First-principles data

| formula | symmetry | functional | remark | result | expt. |
|---|---|---|---|---|---|
| Cr4KO8 | I4/m | LDA | - | DOS within ~0.4 eV of EF 0.354 states/eV per atom; DOS spin polarization near EF 99.69 %; largest local magnetic moment (spin contribution) 2.388 Bohr magnetons | - |
| B20 RuGe | - | LDA (VWN) | doubtful: the gap is so narrow that the bands may be crossed or inverted | computed energy gap 0.12 eV | band gap = 0.15 eV (B20 cubic, ceramic, electrical resistivity) |